elpasolite Rb2KCrF6: calculated and measured properties

Volume: calculated: LDA 15.85 Å³/atom; MACE-MPA-0+D3(BJ) (machine-learned potential) 18 Å³/atom; r2SCAN 17.08 Å³/atom; PET-OMat-S (machine-learned potential) 18.22 Å³/atom; PBE 18.01 Å³/atom; r2SCAN+U 17.11 Å³/atom; revPBE 18.92 Å³/atom; MACE-MPA-0 (machine-learned potential) 18.55 Å³/atom; PBEsol+U 17.16 Å³/atom; PBE+U 18.25 Å³/atom; WC 16.66 Å³/atom; PBEsol 16.97 Å³/atom; SevenNet-l3i5 (machine-learned potential) 18.24 Å³/atom; CHGNet 0.3.0 (machine-learned potential) 18.11 Å³/atom | measured: 17.14 Å³/atom (diffraction)
Lattice constant a: calculated: PBEsol 8.789 Å; PBE 8.965 Å; PBE+U 9.004 Å | measured: 8.817 Å (diffraction)